Crystal  Space group  Case  Functional  Result  experimental value
tetragonal Au2LaGe2  No. 139  -  r2SCAN  cohesive energy 4.34 eV per atom  -
trigonal Bi2Cs3I6Cl3  No. 164  -  PBEsol  computed band gap 1.90 eV  band gap = 2.07 eV
orthorhombic Ga2EuSe4  No. 70  -  r2SCAN+D4  volume 26.0 Å³/atom  volume = 26.18 Å³/atom (diffraction)
monoclinic Ba2RbP5O15  No. 7  -  LDA  formation energy -2.79 eV/atom  -
c-boron nitride  -  -  r2SCAN0  volume 5.8 Å³/atom  volume = 5.91 Å³/atom (diffraction)
Mn2ZnAs2  P-3m1  on the r2SCAN structure  HISS  computed least direct gap 1.50 eV  -
CuH  P63mc  -  r2SCAN+D3  lattice constant a 2.807 Å; lattice constant c 4.502 Å  a = 2.893, c = 4.614 Å (wurtzite)
half-Heusler titanium cobalt antimonide  -  -  HSE06  net magnetic moment 0.00 μB/atom  -
orthorhombic tungsten telluride (WTe2)  No. 31  -  LAK  net magnetic moment 0.00 μB/atom  -
orthorhombic FeLa4Sb2Se10  No. 57  based on the r²SCAN-rVV10 crystal structure  r2SCANh  computed band gap 1.37 eV  -
orthorhombic HgBaSe2  No. 26  based on the r²SCAN-rVV10 crystal structure  G0W0@r2SCAN, plus r2SCAN's shift by spin-orbit coupling  computed band gap 1.79 eV  band gap = 1.56 eV (optical diffuse reflectance spectroscopy)
cubic tantalum mononitride  -  -  revPBE+D3  formation energy -0.95 eV/atom  TaN (phase not stated): formation enthalpy = -252.4 kJ/mol, or -1.308 eV/atom (298 K)
BaIn2O4  P21/c  -  r2SCAN  cohesive energy 4.75 eV per atom  -
cubic Laves phase Pt2La  -  -  r2SCAN+rVV10  cohesive energy 6.64 eV per atom  -
orthorhombic platinum silicide  -  -  HSE06  lattice constant a 5.625 Å; lattice constant b 3.567 Å; lattice constant c 5.955 Å  a = 5.595, b = 3.603, c = 5.932 Å (diffraction, on the paper's own axes)
tetragonal copper aluminum telluride (CuAlTe2)  No. 122  -  revTPSS  lattice constant a 6.024 Å; lattice constant c 11.976 Å  a = 5.976, c = 11.8 Å (chalcopyrite, 298 K)
monoclinic caesium carbonate (Cs2CO3)  No. 14  -  rVV10  computed band gap 3.26 eV  -
gahnite (zinc aluminate)  -  -  optB86b-vdW  formation energy -2.82 eV/atom  formation enthalpy = -2067 kJ/mol (cubic)
ZrW2O8  P213  -  LDA  elastic constant C33 157 GPa; elastic constant C44 22.9 GPa; elastic constant C66 22.9 GPa  C44 = 29.4 GPa (0 K, resonant ultrasound)
AlI3  P21/c  -  LDA  formation energy -0.59 eV/atom  formation enthalpy = -75.2 kcal/mol, or -0.815 eV/atom (298 K)
half-Heusler BiPdEr  -  -  PBE  volume 25.0 Å³/atom  -
monoclinic boron carbide (B4C)  No. 8  -  PBE+D3  volume 7.1 Å³/atom  -
orthorhombic CdDyCsSe3  No. 63  -  r2SCAN+D3  formation energy -1.61 eV/atom  -
rock-salt BaO  Fm-3m  -  PBE0  static dielectric constant 61.4  static permittivity = 32.8